{"compound": "LaIr₂", "space_group": "Fd3̄m", "method": "hybrid DFT (HSE06)", "mean density of states in a window of roughly ±0.2 eV centred on EF [states/eV per atom]": 0.292, "VRH shear modulus G [GPa]": 76.51, "polycrystalline Young's modulus (Hill) [GPa]": 202.6, "elastic stiffness coefficient c11 [GPa]": 265.5, "elastic stiffness coefficient c12 [GPa]": 155.1, "elastic stiffness coefficient c44 [GPa]": 95.20}
{"compound": "Ca₂SnPbAsP", "space_group": "P4mm", "system": "(001) plane strained biaxially by +1%", "method": "hybrid DFT (HSE06)", "mean density of states in a window of roughly ±0.2 eV centred on EF [states/eV per atom]": 0.209, "elastic strain energy [meV/atom]": 2.057, "direction-averaged in-plane stress σip (positive for tension) [GPa]": 1.147}
{"compound": "InGa₃N₂As₂", "space_group": "Cmm2", "method": "DFT (LDA)", "mean density of states in a window of roughly ±0.2 eV centred on EF [states/eV per atom]": 0.172}
{"compound": "Ni₃AgCu₂Al₂", "space_group": "Pmmm", "method": "AM05", "mean density of states in a window of roughly ±0.2 eV centred on EF [states/eV per atom]": 0.371}
{"compound": "TiFeSi₂", "space_group": "Fm3̄m", "method": "DFT (r2SCAN)", "mean density of states in a window of roughly ±0.2 eV centred on EF [states/eV per atom]": 0.624, "average electron speed at the Fermi level [10⁵ m/s]": 3.776, "degree of spin polarisation around EF [%]": 7.17, "maximum atom-resolved spin moment [μ_B]": 1.368}
{"compound": "MnCoGe", "space_group": "P6₃/mmc", "system": "-2.25% uniaxial strain parallel to [112̄0]", "observed": "MnCoGe (hexagonal Ni2In-type, P63/mmc): ordered moment 2.4 μB (for Mn, NMR)", "method": "hybrid DFT (HSE06)", "mean density of states in a window of roughly ±0.2 eV centred on EF [states/eV per atom]": 0.282, "degree of spin polarisation around EF [%]": -17.41, "maximum atom-resolved spin moment [μ_B]": 3.949}
{"compound": "rock-salt YS", "space_group": "Fm3̄m", "method": "vdW-DF-cx", "mean density of states in a window of roughly ±0.2 eV centred on EF [states/eV per atom]": 0.457, "average electron speed at the Fermi level [10⁵ m/s]": 8.674}
{"compound": "TaV₂Si₆", "space_group": "C222", "system": "under an applied pressure of 2.5 GPa", "method": "SCAN", "mean density of states in a window of roughly ±0.2 eV centred on EF [states/eV per atom]": 0.447}
{"compound": "Ti₃AsO₂", "space_group": "P3̄m1", "system": "lattice parameters set to Ti₃PO₂ values", "method": "HISS", "mean density of states in a window of roughly ±0.2 eV centred on EF [states/eV per atom]": 0.512}
{"compound": "alpha-MoB₂", "method": "WC", "mean density of states in a window of roughly ±0.2 eV centred on EF [states/eV per atom]": 0.486, "average electron speed at the Fermi level [10⁵ m/s]": 6.463}
{"compound": "HfFeNi₆", "space_group": "P4/mmm", "system": "+2% uniaxial strain parallel to [001]", "method": "OFR2", "mean density of states in a window of roughly ±0.2 eV centred on EF [states/eV per atom]": 0.586, "degree of spin polarisation around EF [%]": -45.33, "maximum atom-resolved spin moment [μ_B]": 3.101}
{"compound": "CaZr2Mo", "space_group": "P4/mmm", "method": "WC", "mean density of states in a window of roughly ±0.2 eV centred on EF [states/eV per atom]": 0.960, "average electron speed at the Fermi level [10⁵ m/s]": 2.495}
{"compound": "CoNi₅Si₃", "space_group": "Amm2", "method": "OFR2", "mean density of states in a window of roughly ±0.2 eV centred on EF [states/eV per atom]": 0.476}
{"compound": "Fe₃Pd₃Pt₂Ni₂", "space_group": "Pm", "system": "under +5.4% shear between [100] and [010]", "method": "r²SCAN-L", "mean density of states in a window of roughly ±0.2 eV centred on EF [states/eV per atom]": 0.855, "degree of spin polarisation around EF [%]": -59.06, "maximum atom-resolved spin moment [μ_B]": 3.043}
{"compound": "BaIrGeO₆", "space_group": "P312", "system": "(0001) plane strained biaxially by -1%", "method": "N12", "mean density of states in a window of roughly ±0.2 eV centred on EF [states/eV per atom]": 0.433, "degree of spin polarisation around EF [%]": 46.15, "maximum atom-resolved spin moment [μ_B]": 1.268, "elastic strain energy [meV/atom]": 2.592, "direction-averaged in-plane stress σip (positive for tension) [GPa]": -2.647}
{"compound": "TaW₄Mo₅", "space_group": "P4/mmm", "method": "HSE12", "remark": "doubtful: the k-mesh, or the interpolation on it, may be too coarse", "mean density of states in a window of roughly ±0.2 eV centred on EF [states/eV per atom]": 0.378}